First-principles data

At the PBE level, delta2-MoN (+2.25% biaxial strain in (10-10), no Poisson relaxation) shows a near-Fermi-level density of states (DOS, window half-width ≈ 0.2 eV) of 0.524 states/eV per atom, an average band velocity magnitude at E_F of 6.386 10⁵ m/s, an E_strain of 26.07 meV/atom and an avg. in-plane stress (+ = tension) of 17.74 GPa.
According to WC, ScGaAlN3 [P3m1] has a computed bandgap of 1.3 eV.
At the PBE level, Ge2Ga2S5 [P-3m1] (remark: doubtful: it includes the strain energy of another functional's geometry) shows a formation energy of -0.4 eV atom⁻¹.
At the PBEsol level, FeCoPdNi [Pmmm] shows an atomic volume of 12 A^3/atom.
At the PBEsol level, α-Cr shows an elastic stiffness coefficient c44 of 101.4 GPa, a direction-averaged Drude plasma frequency of 7.373 eV, a ⟨ρλ⟩ (orientational average) of 5.674 10⁻¹⁶ Ω m², a ν_VRH of 0.301, a longitudinal acoustic velocity (polycrystalline average) of 7.676 km s⁻¹ and an isotropic aggregate V_S of 4.093 km s⁻¹. Experimentally, Cr (Im-3m) has a C44 of 99 GPa (bcc, 298 K), a Poisson's ratio of 0.21 (bcc), a longitudinal speed of sound of 6608 m/s, or 6.608 km/s (293 K) and a transverse speed of sound of 4.005 km/s (polycrystal, 293 K).
At the PBE level, a freestanding sheet of ordered As2Se1.5S1.5 (uniaxial Δa/a_0 = +2% at fixed transverse dimensions, with a the shortest lattice vector) shows an electron effective mass m* of 1.09 m0.
According to PET-OMat-S (machine-learned potential), MgO [Fm-3m] (-2.4% uniaxial strain along [111]) has an E_strain of 5.572 meV/atom and a uniaxial stress (+ tensile, − compressive) of -7.702 GPa.
According to PBEsol, a sheet of WMoO6 (-0.75% biaxial strain in its plane) (remark: doubtful) has an ionization potential of 8.2 eV.
At the LDA level, TiMoN2 [P4/mmm] shows an atomic volume of 9 A^3/atom.
According to PBE+D3, trigonal Te [P3121] (-2.4% biaxial strain in the (0001) plane) has a minimum optical phonon frequency ω_min at the Γ point (imaginary modes negative) of 81.51 1/cm.
At the PBE level, CoNiSi4 [C2/m] (+3% uniaxial strain along [001], other dimensions held) shows a nearest-neighbor distance averaged over all atoms of 2.340 Å, a shortest Si–neighbor distance in the first coordination shell of 2.335 Å and a maximum first-shell Si–neighbour separation r_max of 2.811 Å.
According to LDA, ReMoO6 [P4/mmm] (remark: without LO-TO splitting) has a top zone-centre optical mode of 901 1/cm.